DFT results

When ZrO2 (monoclinic, P21/c) at ambient pressure is measured, the smallest direct gap is 5.3 eV (electron energy loss spectroscopy). DFT (PBEsol) gives cubic zirconium(IV) oxide (under 1.5 GPa pressure) a calculated direct band gap of 3.678 eV.
r2SCAN+SOC predicts that rhombohedral K4CdP2 (R-3m, No. 166) has a mean atomic volume of 36.1 Å3/atom.
DFT (PBE) gives a two-dimensional crystal of moly disulfide (cell parameters taken from MoSe2) (remark: without LO-TO splitting) a highest phonon wavenumber at q = 0 (without LO–TO splitting) of 435 cm⁻¹.
DFT (PBEsol) gives monoclinic Bi3Se4Br (C2/m, No. 12) (under uniaxial strain of -0.8% in the [010] direction) a longest Se bond length in the first coordination shell of 2.836 angstrom and a mean ε_trans of 0.240 %.
DFT (PBEsol) gives orthorhombic Ca3CdO4 (Cmmm, No. 65) (under uniaxial strain of -1.5% in the [100] direction) a min. optical phonon freq. at Γ (imag. as negative) of 114.7 cm⁻¹, a mean electronic dielectric constant ε_∞ of 4.288 and a long-wavelength index of refraction (isotropic average) of 2.071.
revPBE+D3(BJ) predicts that rhombohedral GeSb2Se4 (R-3m, No. 166) (biaxially strained by +1.5% in the (0001) plane) has an average DOS within approximately ±0.2 eV of the Fermi level of 0.316 states/eV per atom.
SCAN predicts that cubic perovskite yttrium monoaluminate has a calculated VBM–CBM gap of 3.39 eV.
Experimentally, GaSb (F-43m) has a shear modulus of 34.2 GPa (isotropic average of measured elastic constants), a Young's modulus of 88 GPa (zincblende, isotropic polycrystal average), a C11 of 88.34 GPa (cubic), a C12 of 40.4 GPa (cubic, 298 K), a C44 of 43.3 GPa (cubic, 298 K) and a Poisson's ratio of 0.3 (sphalerite). DFT (PBEsol) predicts that gallium(III) antimonide has a Hill shear modulus of 30.51 GPa, a Hill-averaged Young's modulus of 76.27 GPa, a second-order elastic constant C11 of 80.00 GPa, a second-order elastic constant C12 of 36.27 GPa, a second-order elastic constant C44 of 38.13 GPa and a Poisson's ratio from the Hill-averaged bulk and shear moduli of 0.250.
In experiments on Ni (Fm-3m), the volume is 10.94 Å³/atom (diffraction). DFT (PBEsol) gives nickel a mean atomic volume of 10.4 Å3/atom.
In the lab, HfO2 (monoclinic, P21/c) shows a smallest direct gap of 5.61 eV (powder, 300 K, diffuse reflectance). DFT (PBE) predicts that orthorhombic hafnium(IV) oxide (Pca21, No. 29) has a calculated direct band gap of 4.728 eV.
HSE06@PBE predicts that tetragonal Ba2HfPbO6 (P4/mmm, No. 123) ((001) biaxial strain, ε_∥ = +1.5%, ε_⊥ = 0) has a calculated direct band gap of 2.031 eV.
rSCAN predicts that antifluorite dilithium telluride (Fm-3m, No. 225) (under uniaxial strain of +1.5% in the [001] direction) has an energy relative to the unstrained structure of 0.628 meV per atom and a uniaxial tensile stress (negative in compression) of 0.612 GPa.